Calculated properties

NbW2MoSe8 in Pmm2, orthorhombic, -1.2% uniaxial strain along [001]
functional: PBE+D3(BJ)
unit cell dimension a: 3.323 angstrom
lattice parameter b: 12.64 angstrom
lattice constant c: 5.673 angstrom
density ρ: 8.277 g/cm3
mean NN distance: 2.532 angstrom
shortest W–neighbor distance in the first coordination shell: 2.523 angstrom

Hf2ZrSnS8 in P2/m, monoclinic, +3.6% biaxial strain in the (001) plane
functional: PBE+D3(BJ)
unit cell dimension a: 6.532 angstrom
lattice parameter b: 3.753 angstrom
lattice constant c: 11.29 angstrom
density ρ: 4.942 g/cm3
mean NN distance: 2.577 angstrom
shortest Hf–neighbor distance in the first coordination shell: 2.572 angstrom

EuRh9Ge4 in I4/mcm, tetragonal
functional: PBE+U
unit cell dimension a: 8.515 angstrom
lattice constant c: 12.50 angstrom

PtPd2NiSi4 in Pm, at 1.5 GPa
functional: GGA-PBEsol
unit cell dimension a: 5.441 angstrom
lattice parameter b: 3.462 angstrom
lattice constant c: 5.890 angstrom
density ρ: 8.666 g/cm3
mean NN distance: 2.368 angstrom
shortest Pd–neighbor distance in the first coordination shell: 2.399 angstrom

W3VS8 in P-6m2, hexagonal, -1.5% biaxial strain in the (0001) plane
functional: PBE+D3(BJ)
unit cell dimension a: 3.103 angstrom
lattice constant c: 24.08 angstrom
density ρ: 7.101 g/cm3
mean NN distance: 2.381 angstrom
shortest V–neighbor distance in the first coordination shell: 2.331 angstrom
first-shell V bond distance (max.): 2.331 angstrom

cubic perovskite CsCaF3 in Pm-3m
functional: GGA-PBE
unit cell dimension a: 4.583 angstrom
density ρ: 3.966 g/cm3
mean NN distance: 2.482 angstrom
shortest F–neighbor distance in the first coordination shell: 2.292 angstrom
first-shell F bond distance (max.): 2.292 angstrom
experiment: a = 4.522 Å (perovskite, cubic or pseudocubic cell)

Ca2FeMoO6 double perovskite, +3% biaxial strain in the (010) plane
functional: GGA-PBEsol
remark: doubtful
unit cell dimension a: 5.452 angstrom
lattice parameter b: 5.214 angstrom
lattice constant c: 9.453 angstrom
density ρ: 4.946 g/cm3
mean NN distance: 2.021 angstrom
shortest O–neighbor distance in the first coordination shell: 1.913 angstrom
experiment: Ca2FeMoO6 (P21/c): b = 5.522 Å (295 K, powder diffraction, on the paper's own axes)

ordered NiGe0.5Si0.5 in Pmm2, orthorhombic, -1% biaxial strain in the (001) plane
functional: GGA-PBEsol
unit cell dimension a: 3.129 angstrom
lattice parameter b: 3.181 angstrom
lattice constant c: 4.785 angstrom
density ρ: 7.604 g/cm3
mean NN distance: 2.354 angstrom
shortest Ni–neighbor distance in the first coordination shell: 2.322 angstrom

C15 NbCr2, -1% biaxial strain in the (111) plane
functional: GGA-PBE
unit cell dimension a: 6.920 angstrom
density ρ: 7.895 g/cm3
mean NN distance: 2.576 angstrom
shortest Nb–neighbor distance in the first coordination shell: 2.851 angstrom
first-shell Nb bond distance (max.): 3.036 angstrom
out-of-plane strain normal to (111): 1.087 %
experiment: unstrained NbCr2 (MgCu2 type, Fd-3m): a = 6.99 Å; unstrained NbCr2 (Fd-3m): density = 7.7 g/cm³

In8TeSSe6 in R3m, rhombohedral
functional: PBE+D3(BJ)
unit cell dimension a: 8.099 angstrom
lattice constant c: 25.13 angstrom
density ρ: 5.415 g/cm3
mean NN distance: 2.646 angstrom
shortest Te–neighbor distance in the first coordination shell: 2.816 angstrom
first-shell Te bond distance (max.): 2.816 angstrom

cubic perovskite SrNbO3 in Pm-3m
functional: GGA-PBE
unit cell dimension a: 4.063 angstrom
density ρ: 5.658 g/cm3
mean NN distance: 2.200 angstrom
shortest Sr–neighbor distance in the first coordination shell: 2.873 angstrom
first-shell Sr bond distance (max.): 2.873 angstrom
experiment: a = 4.023 Å (cubic perovskite)

LaTaO4 (lanthanum orthotantalate) in P2/c, monoclinic
functional: r²SCAN
unit cell dimension a: 5.320 angstrom
lattice parameter b: 5.721 angstrom
lattice constant c: 5.480 angstrom
density ρ: 7.694 g/cm3
mean NN distance: 2.003 angstrom
β (conventional cell): 96.62 degrees

10H-ZnS in P63mc, +1.5% biaxial strain in the (0001) plane
functional: GGA-PBEsol
unit cell dimension a: 3.844 angstrom
lattice constant c: 30.66 angstrom
density ρ: 4.123 g/cm3
mean NN distance: 2.326 angstrom
shortest Zn–neighbor distance in the first coordination shell: 2.324 angstrom
first-shell Zn bond distance (max.): 2.341 angstrom
experiment: unstrained ZnS (wurtzite 10H, P63mc): a = 3.824, c = 31.2 Å; unstrained ZnS (wurtzite 2H, P63mc): density = 4.09 g/cm³ (X-ray density)

Ga5AlP6 in Cm, monoclinic
functional: GGA-PBEsol
unit cell dimension a: 6.665 angstrom
lattice parameter b: 11.54 angstrom
lattice constant c: 6.665 angstrom
density ρ: 3.856 g/cm3
mean NN distance: 2.355 angstrom
β (conventional cell): 109.5 degrees

PdSe (palladium monoselenide) in P42/m, tetragonal
functional: GGA-PBE
unit cell dimension a: 6.838 angstrom
lattice constant c: 7.009 angstrom
density ρ: 7.513 g/cm3
mean NN distance: 2.469 angstrom
shortest Pd–neighbor distance in the first coordination shell: 2.460 angstrom
first-shell Pd bond distance (max.): 2.493 angstrom
experiment: a = 6.72, c = 6.9 Å (tetragonal), density = 7.8 g/cm³

In3Ga3NAs5 in Pm, monoclinic, -1.6% uniaxial strain along [001]
functional: GGA-PBEsol
unit cell dimension a: 7.022 angstrom
lattice parameter b: 4.036 angstrom
lattice constant c: 9.640 angstrom
density ρ: 5.727 g/cm3
mean NN distance: 2.324 angstrom
shortest N–neighbor distance in the first coordination shell: 1.948 angstrom

CsNaVO3 in Cmcm
functional: PBE+U
unit cell dimension a: 6.053 angstrom
lattice parameter b: 11.47 angstrom
lattice constant c: 5.668 angstrom

ZrNi2 in Fd-3m, cubic, at 6 GPa
functional: GGA-PBEsol
unit cell dimension a: 6.802 angstrom
density ρ: 8.805 g/cm3
mean NN distance: 2.543 angstrom
shortest Zr–neighbor distance in the first coordination shell: 2.820 angstrom
first-shell Zr bond distance (max.): 2.945 angstrom
ΔV/V: -3.075 %
experiment: ZrNi2 (C15, Fd-3m) at ambient pressure: a = 6.902 Å (X-ray diffraction)

InAlO3 in R32
functional: GGA-PBE
unit cell dimension a: 5.240 angstrom
lattice constant c: 13.76 angstrom
density ρ: 5.777 g/cm3
mean NN distance: 1.991 angstrom
shortest Al–neighbor distance in the first coordination shell: 1.941 angstrom
first-shell Al bond distance (max.): 2.002 angstrom

TaWS2Se2 in P3m1, trigonal
functional: PBE+D3(BJ)
unit cell dimension a: 3.290 angstrom
lattice constant c: 12.38 angstrom
density ρ: 8.396 g/cm3
mean NN distance: 2.479 angstrom

Li4Cd2PbSn in R-3m, rhombohedral
functional: GGA-PBE
unit cell dimension a: 4.800 angstrom
lattice constant c: 23.54 angstrom
density ρ: 6.135 g/cm3
mean NN distance: 2.903 angstrom

HfZrSn2S8 in C2/m, +1% uniaxial strain along [010]
functional: r²SCAN
unit cell dimension a: 12.76 angstrom
lattice parameter b: 7.417 angstrom
lattice constant c: 7.340 angstrom
density ρ: 4.438 g/cm3
mean NN distance: 2.557 angstrom
shortest Zr–neighbor distance in the first coordination shell: 2.570 angstrom

BaLa2MnO5 in I4/mcm, tetragonal
functional: PBE+U
unit cell dimension a: 6.956 angstrom
lattice constant c: 11.93 angstrom

WVS2Se2 in P-6m2, hexagonal
functional: PBE+D3(BJ)
unit cell dimension a: 3.207 angstrom
lattice constant c: 12.30 angstrom
density ρ: 6.923 g/cm3
mean NN distance: 2.440 angstrom

Li2NiZrO4 in C2/m
functional: GGA-PBE
unit cell dimension a: 10.07 angstrom
lattice parameter b: 3.140 angstrom
lattice constant c: 5.172 angstrom
density ρ: 4.695 g/cm3
mean NN distance: 2.058 angstrom
β (conventional cell): 99.81 degrees

wurtzite aluminium antimonide
functional: r²SCAN
unit cell dimension a: 4.358 angstrom
lattice constant c: 7.184 angstrom
density ρ: 4.180 g/cm3
mean NN distance: 2.675 angstrom
shortest Sb–neighbor distance in the first coordination shell: 2.675 angstrom
first-shell Sb bond distance (max.): 2.685 angstrom
experiment: AlSb (F-43m): density = 4.28 g/cm³

CaSrZr2O6 in P4/mmm, at 15 GPa
functional: GGA-PBEsol
unit cell dimension a: 4.013 angstrom
lattice constant c: 8.025 angstrom
density ρ: 5.219 g/cm3
mean NN distance: 2.167 angstrom
shortest O–neighbor distance in the first coordination shell: 1.991 angstrom
first-shell O bond distance (max.): 2.021 angstrom

ZnCd5Te6 in P31m, trigonal, -1% biaxial strain in the (0001) plane
functional: r²SCAN
unit cell dimension a: 7.846 angstrom
lattice constant c: 7.569 angstrom
density ρ: 5.733 g/cm3
mean NN distance: 2.749 angstrom
shortest Te–neighbor distance in the first coordination shell: 2.650 angstrom
first-shell Te bond distance (max.): 2.840 angstrom

M'-YTaO4 in P2/c, -2.4% biaxial strain in the (001) plane
functional: GGA-PBE
unit cell dimension a: 5.024 angstrom
lattice parameter b: 5.406 angstrom
lattice constant c: 5.421 angstrom
density ρ: 7.574 g/cm3
mean NN distance: 1.983 angstrom
shortest Ta–neighbor distance in the first coordination shell: 1.875 angstrom
experiment: YTaO4 (M' monoclinic, P2/c): density = 7.55 g/cm³ (lightly doped phosphor); YTaO4 (P2/c): a = 5.108 Å (powder XRD, on the paper's own axes)

CuCoF5 in Pnma, orthorhombic
functional: PBE+U
unit cell dimension a: 6.201 angstrom
lattice parameter b: 7.541 angstrom
lattice constant c: 7.892 angstrom

zinc-blende boron monophosphide
functional: GGA-PBEsol
unit cell dimension a: 4.521 angstrom
density ρ: 3.003 g/cm3
mean NN distance: 1.958 angstrom
shortest P–neighbor distance in the first coordination shell: 1.958 angstrom
first-shell P bond distance (max.): 1.958 angstrom
experiment: a = 4.538 Å (zinc blende, single crystal, 100 K, single-crystal XRD), density = 2.97 g/cm³ (sphalerite, theoretical (X-ray) density)

HoFe2Ni4Al6 in Immm, orthorhombic
functional: GGA-PBE
unit cell dimension a: 4.959 angstrom
lattice parameter b: 8.369 angstrom
lattice constant c: 8.646 angstrom